Computed values

Task: estimate the TM result for HfAuAg in I4mm.
Answer: average volume per atom 17.9 A^3/atom

Task: estimate the LDA result for BeTe in F-43m (uniaxial [110] strain of -2.4%).
Answer: average volume per atom 21.1 A^3/atom

As measured, TiCo3 (Pm-3m) has a volume of 11.38 Å³/atom (diffraction).
Q: What does PBEsol give for L12 TiCo3 in Pm-3m?
A: The average volume per atom is 11.2 A^3/atom.

Q: What does PBEsol give for ordered HgS0.5Se0.5 in R3m (R3m site ordering, fraction of unlike pairs = 12%)?
A: The average volume per atom is 27.2 A^3/atom.

Q: What does r2SCAN+rVV10+SOC give for CuAuInAlTe4 in I-4 (-0.8% biaxial strain in the (110) plane)?
A: The average volume per atom is 29.4 A^3/atom.

In experiments on SiC (P3m1), the volume is 10.34 Å³/atom (diffraction).
Q: What does PBEsol give for 10H-SiC in P3m1?
A: The average volume per atom is 10.4 A^3/atom.

Q: What does r2SCAN give for Ba2IrPtIn4 in Amm2 (uniaxial [010] strain of +1%)?
A: The average volume per atom is 26.7 A^3/atom.

Task: estimate the MACE-MPA-0 (machine-learned potential) result for UCo2Si2 in Fmmm.
Answer: average volume per atom 14.6 A^3/atom